Calculated properties

We ran DFT (r2SCAN) on cubic K₂RbBiBr₆ (potassium rubidium bismuth bromide) (Fm3̄m) and found that its volume per atom is 44 Å³/atom. We ran DFT (PBEsol) on cubic NdFeO₃ (neodymium iron oxide) (Pm3̄m) (external pressure of 5 GPa) (remark: not the ground state) and found that its volume per atom is 10 Å³/atom. In experiments on NdFeO3 (Pnma) at ambient pressure, the volume is 11.82 Å³/atom (293 K, diffraction).